{"compound": "In3GaPAs3", "space_group": "Pm", "method": "GGA-PBE", "calculated E_g [eV]": 0.0}
{"compound": "Mg2Co3Ni3C2", "space_group": "P-4m2", "method": "PET-OMat-S (machine-learned potential)", "min. optical phonon freq. at Γ (imag. as negative) [cm-1]": 110.3}
{"compound": "Hf2NbCN2", "space_group": "I4mm", "system": "on the lattice of Hf2ZrCN2", "method": "GGA-PBE", "electronic DOS in a window of about ±0.2 eV centered on the Fermi energy [states/eV per atom]": 0.306}
{"compound": "K2MnV4O13", "space_group": "I4mm", "method": "PBE+U", "length of lattice vector a [angstrom]": 7.842, "unit cell dimension c [angstrom]": 10.78}
{"compound": "NaNbSe2", "space_group": "P63/mmc", "system": "(0001) in-plane biaxial strain of -2.4%", "method": "PBE0@PBE", "calculated E_g [eV]": 1.5}
{"compound": "Zr2NS", "space_group": "R-3m", "method": "SevenNet-0 (machine-learned potential)", "atomic volume [A^3/atom]": 15}
{"compound": "quartz (SiO2)", "space_group": "P3221", "system": "(0001) in-plane biaxial strain of -1%", "experimental value": "unstrained SiO2 (P3121): volume 12.62 Å³/atom (diffraction)", "method": "PET-OMAD-S+D3(BJ) (machine-learned potential)", "atomic volume [A^3/atom]": 12}
{"compound": "HfTi3Si4", "space_group": "Pm", "system": "-1.2% uniaxial strain along [001]", "method": "r²SCAN", "calculated E_g [eV]": 0.0}
{"compound": "Sn4Ge4SeTe7", "space_group": "Cm", "method": "PET-MAD-S 1.6 (machine-learned potential)", "Voigt–Reuss–Hill shear modulus [GPa]": 16.35, "E_Hill [GPa]": 40.48, "Voigt-Reuss-Hill Poisson ratio ν_VRH": 0.238, "polycrystalline longitudinal sound velocity [km s⁻¹]": 2.834, "aggregate shear-wave velocity V_S [km s⁻¹]": 1.661, "θ_D from the mean sound velocity [K]": 175.6}
{"compound": "CaPbTi2O6", "space_group": "P4mm", "system": "pressurized to 10 GPa", "method": "HSE", "calculated E_g [eV]": 3.3}
{"compound": "LiO4Cl", "space_group": "Cmcm", "experimental value": "LiO4Cl (Pnma): density 2420 kg/m³, or 2.42 g/cm³", "method": "GGA-PBEsol", "density ρ [g/cc]": 2.422, "average distance from each atom to its closest neighbor [angstrom]": 1.554, "length of lattice vector a [angstrom]": 6.461, "unit cell dimension c [angstrom]": 6.269, "⟨d_NN⟩ (Li site, 8-fold coordination) [angstrom]": 2.401}
{"compound": "ScH2", "space_group": "Fm-3m", "system": "at the lattice parameters of LuH2", "method": "GGA-PBEsol", "average distance from each atom to its closest neighbor [angstrom]": 2.149, "⟨d_NN⟩ (Sc site, 8-fold coordination) [angstrom]": 2.149}
{"compound": "PbSiC2", "space_group": "P3m1", "method": "r²SCAN", "atomic volume [A^3/atom]": 14}
{"compound": "B4Sb2AsP", "space_group": "P-42m", "method": "GGA-PBE", "E_form [eV per atom]": 0.2}
{"compound": "SiGe", "space_group": "P-6m2", "method": "HSE06@PBE", "calculated min. direct gap [eV]": 1.310}
{"compound": "RhPt", "space_group": "P4/mmm", "system": "(110) in-plane biaxial strain of +1.6%", "method": "GGA-PBEsol", "electronic DOS in a window of about ±0.2 eV centered on the Fermi energy [states/eV per atom]": 1.775, "strain energy per atom [meV/atom]": 8.129, "direction-averaged in-plane stress σ_ip (positive for tension) [GPa]": 5.687}
{"compound": "purple plague (AuAl2)", "system": "under uniaxial strain of -1.5% in the [001] direction", "method": "GGA-PBEsol", "remark": "without LO-TO splitting", "highest phonon wavenumber at q = 0 (without LO–TO splitting) [cm-1]": 279}
{"compound": "Zn6PAs3", "space_group": "R-3m", "method": "GGA-PBEsol", "atomic volume [A^3/atom]": 19}
{"compound": "hcp Ag", "space_group": "P63/mmc", "system": "started as hcp", "experimental value": "volume 17.81 Å³/atom (diffraction)", "method": "GGA-PBEsol", "atomic volume [A^3/atom]": 17}
{"compound": "CdI2-type SnSe2", "system": "+3% biaxial strain in (0001), no Poisson relaxation", "method": "rev-vdW-DF2", "remark": "without LO-TO splitting", "highest phonon wavenumber at q = 0 (without LO–TO splitting) [cm-1]": 215}
{"compound": "RuNi3Si4", "space_group": "Pm", "method": "GGA-PBE", "density ρ [g/cc]": 6.415, "average distance from each atom to its closest neighbor [angstrom]": 2.325, "length of lattice vector a [angstrom]": 5.446, "unit-cell parameter b [angstrom]": 3.068, "unit cell dimension c [angstrom]": 6.034, "conventional-cell β [°]": 90.14}
{"compound": "TaTi5C4Si2", "space_group": "P-3m1", "method": "PBE+SOC", "calculated E_g [eV]": 0.0}
{"compound": "MoHfCN", "space_group": "I-4m2", "method": "SevenNet-0 (machine-learned potential)", "remark": "without LO-TO splitting", "highest phonon wavenumber at q = 0 (without LO–TO splitting) [cm-1]": 645}
{"compound": "MgHgZnO3", "space_group": "Cm", "system": "pressurized to 8 GPa", "method": "RPBE", "calculated min. direct gap [eV]": 0.345}